DFT results

| Compound | Symmetry | System | Functional | Remark | Result | measured |
|---|---|---|---|---|---|---|
| Al₃GaAs₄ | C2/m | Se-for-As substitution (Se_As) (next to 3 Al and 3 Ga), 6.25% Se doping, -1.2% biaxial strain in the (11-20) plane | DFT-PBEsol | - | lattice constant a 6.411 Å; lattice constant b 3.783 Å; lattice constant c 11.95 Å; mean distance from the doped site to its 6 nearest neighbours 2.712 Å; change in volume per atom 0.095 % | - |
| Sb₄Se₃Te₃ | - | Cl-for-Te substitution (Cl_Te) (site 3 of 3) in a sheet, substitution level 1/6 | DFT (r2SCAN) | - | lattice constant a 4.132 Å; lattice constant b 7.351 Å; height between the outermost atoms 7.084 Å; change in area per atom 1.158 % | - |
| theta-TaN | - | - | DFT (r2SCAN) | - | lattice constant a 2.940 Å; lattice constant c 2.889 Å; density 14.97 g/cm³; mean distance to the nearest neighbour 2.229 Å; mean distance from Ta to its 6 nearest neighbours 2.229 Å | a = 2.936, c = 2.886 Å (WC type); TaN (phase not stated): density = 13.7 g/cm³ (bulk) |
| ZnMgO₂ | P3m1 | Ni-for-Zn substitution (Ni_Zn), substitution level 1/9 | DFT (r2SCAN) | - | lattice constant a 3.266 Å; lattice constant c 5.109 Å; mean distance from the doped site to its 4 nearest neighbours 1.975 Å; change in volume per atom -0.178 % | - |
| InSb | P3m1 | Zn-for-In substitution (Zn_In), substitution level 1/18 | DFT-PBE | - | lattice constant a 4.657 Å; lattice constant c 7.680 Å; mean distance from the doped site to its 4 nearest neighbours 2.699 Å; change in volume per atom -1.399 % | - |
| rock-salt PbSe | Fm-3m | - | DFT-PBE | - | lattice constant a 6.212 Å | a = 6.13 Å (powder X-ray diffraction) |
| NbTa₂Hf₂C₅ | R-3m | - | DFT (r2SCAN) | - | lattice constant a 3.207 Å; lattice constant c 39.23 Å | - |
| NiFeB | Fmmm | - | DFT (r2SCAN) | - | lattice constant a 4.179 Å; lattice constant b 7.028 Å; lattice constant c 7.246 Å; density 7.825 g/cm³; mean distance to the nearest neighbour 2.130 Å; mean distance from Fe to its 15 nearest neighbours 2.479 Å | - |
| Cr3Te | Fm-3m | - | DFT (LDA) | - | lattice constant a 5.909 Å; density 9.129 g/cm³; mean distance to the nearest neighbour 2.559 Å; shortest distance between two atoms 2.559 Å | - |
| SnGe | Fmmm | - | DFT-PBE | - | lattice constant a 5.511 Å; lattice constant b 6.094 Å; lattice constant c 11.45 Å; density 6.610 g/cm³; mean distance to the nearest neighbour 2.727 Å; mean distance from Sn to its 6 nearest neighbours 3.047 Å | - |
| Ti₂LaKO₆ | Pmm2 | H-for-O substitution (H_O) (site 4 of 4), substitution level 1/24 | DFT-PBEsol | - | lattice constant a 3.888 Å; lattice constant b 7.786 Å; lattice constant c 3.891 Å; mean distance from the doped site to its 2 nearest neighbours 2.022 Å; change in volume per atom -0.037 % | - |
| cubic PdSe₂ | - | Co-for-Pd substitution (Co_Pd), substitution level 1/8 | DFT-PBE | - | lattice constant a 6.214 Å; mean distance from the doped site to its 6 nearest neighbours 2.439 Å; change in volume per atom -2.568 % | - |
| Pt₄GeSi₃ | Pm | Ga-for-Si substitution (Ga_Si) (site 2 of 3), substitution level 1/12 | DFT-PBEsol | - | lattice constant a 5.646 Å; lattice constant b 3.607 Å; lattice constant c 5.996 Å; mean distance from the doped site to its 8 nearest neighbours 2.674 Å; change in volume per atom 0.273 % | - |
| NbHfCN | R3m | Zr-for-Nb substitution (Zr_Nb), substitution level 1/7 | DFT-PBEsol | - | lattice constant a 3.173 Å; lattice constant c 15.64 Å; mean distance from the doped site to its 6 nearest neighbours 2.264 Å; change in volume per atom 1.020 % | - |
| Sn₂ZnCdO₆ | R3 | Cu-for-Cd substitution (Cu_Cd), substitution level 1/4 | DFT (LDA) | - | lattice constant a 5.347 Å; lattice constant c 14.11 Å; mean distance from the doped site to its 6 nearest neighbours 2.160 Å; change in volume per atom -1.584 % | - |
| Si3GeSn2 | I-4m2 | - | DFT-PBEsol | - | lattice constant a 4.134 Å; lattice constant c 17.53 Å; density 4.370 g/cm³; mean distance to the nearest neighbour 2.512 Å; shortest distance between two atoms other than H 2.454 Å | - |
| GaAlCu₂S₄ | P-3m1 | - | DFT-PBE | - | lattice constant a 3.613 Å; lattice constant c 13.81 Å | - |
| C49 TiSi₂ | - | - | DFT-PBE | - | lattice constant a 3.547 Å; lattice constant b 13.56 Å; lattice constant c 3.578 Å; density 4.016 g/cm³; mean distance to the nearest neighbour 2.503 Å; shortest distance between two atoms 2.402 Å | density = 3.85 g/cm³ (C49, X-ray); TiSi2 (Cmcm): a = 3.55, b = 13.49, c = 3.55 Å (film, X-ray diffraction, on the paper's own axes) |
| ZnSiP2 | R3m | Ge substituting for P (next to 1 Si and 3 Zn), 1 in 14 | DFT-PBEsol | - | lattice constant a 3.768 Å; lattice constant c 18.60 Å; mean distance from the doped site to its 4 nearest neighbours 2.341 Å; change in volume per atom 0.748 % | - |
| Cu | - | - | DFT (r2SCAN) | - | lattice constant a 3.581 Å | a = 3.62 Å (293 K) |
| Sn₂Ru | I4/mcm | - | DFT-PBEsol | - | lattice constant a 6.347 Å; lattice constant c 5.706 Å | a = 6.389, c = 5.693 Å (diffraction) |
| rock-salt CdO | - | Li-for-Cd substitution (Li_Cd), substitution level 1/16 | DFT (r2SCAN) | - | lattice constant a 4.698 Å; mean distance from the doped site to its 6 nearest neighbours 2.343 Å; change in volume per atom -1.657 % | - |
| LaOI | P4/nmm | - | PBE+D3(BJ) | - | lattice constant a 4.138 Å; lattice constant c 8.985 Å; density 6.082 g/cm³; mean distance to the nearest neighbour 2.747 Å; mean distance from La to its 4 nearest neighbours 2.388 Å | a = 4.144, c = 9.126 Å (diffraction) |
| Si7C3 | Cm | - | DFT-PBE | - | lattice constant a 5.639 Å; lattice constant b 3.256 Å; lattice constant c 14.82 Å | - |
| TiSeS | P-3m1 | Bi substituting for Se, 25% Bi | PBE+D3(BJ) | - | lattice constant a 3.400 Å; lattice constant c 11.87 Å; mean distance from the doped site to its 3 nearest neighbours 3.022 Å; change in volume per atom 3.465 % | - |
| PtCs₂Cl₃F₃ | Fmm2 | - | DFT (r2SCAN) | doubtful: two programs disagree under PBEsol | lattice constant a 9.217 Å | - |
| GeSi₅N₈ | Pm | - | DFT (r2SCAN) | - | lattice constant a 7.661 Å; lattice constant b 2.934 Å; lattice constant c 7.684 Å; β of the conventional cell 119.8 ° | - |
| PdTiZr₂Si₄ | Pm | Ga-for-Si substitution (Ga_Si) (site 2 of 4), 12.5% Ga doping | DFT (r2SCAN) | - | lattice constant a 5.044 Å; lattice constant b 3.741 Å; lattice constant c 7.168 Å; mean distance from the doped site to its 9 nearest neighbours 2.758 Å; change in volume per atom 0.553 % | - |
| Al₃Nb₂Hf₃ | P6₃/mcm | Sc-for-Nb substitution (Sc_Nb), 25% Sc doping | DFT-PBEsol | - | lattice constant a 8.030 Å; lattice constant c 5.363 Å; mean distance from the doped site to its 8 nearest neighbours 2.789 Å; change in volume per atom 1.597 % | - |
| Al₄Ni₃Co | Im-3m | Si-for-Al substitution (Si_Al), substitution level 1/16 | DFT-PBEsol | - | lattice constant a 5.698 Å; mean distance from the doped site to its 8 nearest neighbours 2.408 Å; change in volume per atom -0.639 % | - |
| PdCo | R-3m | - | DFT-PBEsol | - | lattice constant a 2.638 Å; lattice constant c 12.67 Å; density 10.79 g/cm³; mean distance to the nearest neighbour 2.603 Å; mean distance from Pd to its 12 nearest neighbours 2.621 Å | - |
| Sn₃TiS₆Se₂ | Cm | - | DFT-PBEsol | - | lattice constant a 12.35 Å; lattice constant b 7.515 Å; lattice constant c 7.178 Å | - |